LiNbO3-type TiMgO3 by MACE-MPA-0 (machine-learned potential) (remark: without LO-TO splitting) -> highest-frequency Γ mode without LO–TO splitting 787 1/cm; vs measured: TiMgO3 (R-3): highest zone-centre phonon 714 cm⁻¹ (powder, 293 K, Raman spectroscopy)
La3Al intermetallic (I4/mmm) by HSE06 -> computed bandgap energy 0.00 eV; vs measured: La3Al (P63/mmc): band gap 0 eV (a metal, no gap)
B4N2PAs (P3m1), +0.75% [11-20]/[0001] shear strain by PET-MAD-S 1.6 (machine-learned potential) -> lowest optical phonon frequency at Γ (imaginary shown as negative) 138.8 1/cm
CaPbSO6 (P312) by LDA -> stiffness matrix element C13 55.84 GPa, stiffness matrix element C33 130.1 GPa, stiffness matrix element C44 43.77 GPa, Poisson's ratio (Voigt–Reuss–Hill average) 0.310, longitudinal sound velocity v_l (polycrystalline) 5.640 km s⁻¹, polycrystalline shear wave velocity 2.959 km s⁻¹
InAlSb2 (indium aluminum antimonide) (R3m), biaxial ε_∥ = -1.5%, (0001) plane by HSE06 -> computed bandgap energy 1.13 eV
Au2AgZn intermetallic (P4/mmm), at a pressure of 4 GPa by r2SCAN+SOC -> volume per atom 15.9 A^3/atom
Fe3Al (Fm-3m) by r2SCAN -> lowest optical phonon frequency at Γ (imaginary shown as negative) 179.5 1/cm
Li2BaTiO4 (lithium barium titanium oxide) (I-42m), ε_[001] = +0.75%, uniaxial by PBEsol -> ε(0) 11.4
rhombohedral NiF3 (R-3c) by r2SCAN -> volume per atom 10.6 A^3/atom
MgVI4 (magnesium vanadium iodide) (R-3m), ε_[11-20] = +1.2%, uniaxial by SCAN+rVV10 -> net magnetic moment μ 0.50 μ_B/atom
Zn3Te2Se (Immm) by LDA -> density of states within about 0.2 eV of the Fermi energy 0.396 states/eV per atom
wurtzite BeO, biaxial ε_∥ = -1.5%, (11-20) plane by PBEsol -> computed minimum direct band gap 7.802 eV; vs measured: unstrained BeO (P63mc): band gap 10.6 eV
TiAg intermetallic (P4/mmm) by rev-vdW-DF2 -> density of states within about 0.2 eV of the Fermi energy 1.279 states/eV per atom, average band velocity magnitude at E_F 3.582 10⁵ m/s
Bi2AsS (R-3m) by PET-MAD-S 1.6 (machine-learned potential) (remark: doubtful: it relaxed to a cell whose proportions differ from the given one's by over 8%) -> stiffness matrix element C44 34.20 GPa, Poisson's ratio (Voigt–Reuss–Hill average) 0.346, longitudinal sound velocity v_l (polycrystalline) 3.356 km s⁻¹, polycrystalline shear wave velocity 1.629 km s⁻¹, θ_D^el 183.1 K
BaHgBiH (barium mercury bismuth hydride) (P4/nmm) by LDA -> lowest optical phonon frequency at Γ (imaginary shown as negative) 25.24 1/cm
Au2KCs3AsP (Pm) by r2SCAN (remark: doubtful) -> ε(0) 13.2
PbCdCu2S2Te2 (Fmm2), at a pressure of 2 GPa by LDA -> lowest optical phonon frequency at Γ (imaginary shown as negative) 41.67 1/cm
Au2SrBaSi4P6 (Pm) by PBEsol -> conduction-band effective mass 0.44 m₀
Cs2SrZn2S4 (C2/m) by r2SCAN -> computed bandgap energy 2.86 eV
CoCuPd8 intermetallic (Cmmm) by r2SCAN -> lattice constant a 3.915 Å, lattice constant b 18.67 Å, cell length c 3.917 Å, calculated density 11.30 g/cm3, average nearest-neighbor distance ⟨d_NN⟩ 2.663 Å, minimum first-shell distance around Pd 2.593 Å
SnSr4Si2GeO12 (P1) by PBEsol+D3(BJ) -> computed bandgap energy 2.84 eV
CdCu2SiS2Se2 (Fmm2) by r2SCAN -> m_h* (harmonic average over directions) 0.458 m₀
L12 Pd3Cr by r2SCAN+rVV10 (remark: not the ground state) -> net magnetic moment μ 0.78 μ_B/atom
Sc4CB (P2/m) by PBEsol -> volume per atom 18.5 A^3/atom
In2Ag2SeSTe2 (P1) by PBEsol -> volume per atom 29.0 A^3/atom
ScHfZnCd (P4mm) by PBEsol -> ρ(300 K) 48.1 μΩ-cm
RhCu2 (I4/mmm) by r2SCAN+rVV10 -> density of states within about 0.2 eV of the Fermi energy 1.025 states/eV per atom, average band velocity magnitude at E_F 3.286 10⁵ m/s
GaIn5As3PSb2 (P1) by HSE06 -> computed bandgap energy 0.32 eV
HfRhSi2 (hafnium rhodium silicide) (Pmn21) by AM05 -> volume per atom 14.7 A^3/atom
LuPd2Ga2 intermetallic (I4/mmm), with the lattice vectors of LuPd2Si2 by HSE06 -> computed bandgap energy 0.00 eV
Al4S4IClBr2 (P1) by HSE06+D3 -> volume per atom 28.7 A^3/atom
Sr2Rh3Zn (R-3m) by PET-MAD-S 1.6 (machine-learned potential) -> E_f -0.38 eV atom⁻¹